First-principles data

formula; space group; system; measured; functional; atomic volume [Å³ per atom]
Cd₂ZnTe₃; I4̄m2; -2% strain applied along the [001] axis; -; bond-order (force field); 31.6
Cu3Au-type MnNi₃; -; -; volume = 11.60 Å³/atom (diffraction); DFT-PBE; 11.3